DFT (r2SCAN) run on ScAlP2 (P3m1), at 4 GPa finished: average volume per atom = 22.2 A^3/atom
DFT (PBE) run on Ba₂SrHf₃O₉ (P4/mmm) finished: average volume per atom = 14.6 A^3/atom
PET-OMat-S+D3(BJ) (machine-learned potential) run on vacancy-ordered double perovskite Rb2SnBr6 (Fm-3m) finished: average volume per atom = 34.1 A^3/atom
DFT (PBEsol) run on Nb₂MoSi₆ (C222), -2.25% biaxial strain in the (001) plane finished: average volume per atom = 13.5 A^3/atom
DFT (PBE) run on orthorhombic ZnGeN2 (Pna21) finished: average volume per atom = 11.7 A^3/atom [experiment: volume = 11.40 Å³/atom (diffraction)]
DFT (PBEsol) run on AuVCGe (R3m) finished: average volume per atom = 16.5 A^3/atom
DFT (PBE) run on LuAlO₃ (R3m) finished: average volume per atom = 11.7 A^3/atom
MACE-MPA-0 (machine-learned potential) run on Al₇Ge₂Si₇ (P3m1) finished: average volume per atom = 22.9 A^3/atom
PET-OMat-S (machine-learned potential) run on TiNbCo₂Si₂ (P2₁/m) finished: average volume per atom = 13.3 A^3/atom
DFT (r2SCAN) run on α-PbO2-type SnO₂ (Pbcn) finished: average volume per atom = 11.9 A^3/atom [experiment: SnO2 (P42/mnm): volume = 11.91 Å³/atom (diffraction)]
PET-OMAD-S (machine-learned potential) run on NaCl-type RbI, at 4.5 GPa finished: average volume per atom = 38.6 A^3/atom [experiment: RbI (Fm-3m) at ambient pressure: volume = 49.47 Å³/atom (diffraction)]
PET-MAD-S 1.6 (machine-learned potential) run on Hg₂PCl (P3m1) finished: average volume per atom = 28.4 A^3/atom
MACE-MPA-0 (machine-learned potential) run on rhombohedral BaTiO3 (R3m), +1% biaxial strain in the (0001) plane finished: average volume per atom = 13.7 A^3/atom [experiment: unstrained BaTiO3 (R3m): volume = 12.84 Å³/atom (diffraction)]
DFT (PBEsol) run on Sn₂Pb₃Si₃ (R3m), +1% biaxial strain in the (0001) plane finished: average volume per atom = 33.0 A^3/atom
DFT (PBEsol) run on Cu₇AuIn₄ (P2/m) finished: average volume per atom = 15.0 A^3/atom
DFT (PBEsol) run on Hf2ZrTiO8 (Amm2) finished: average volume per atom = 10.7 A^3/atom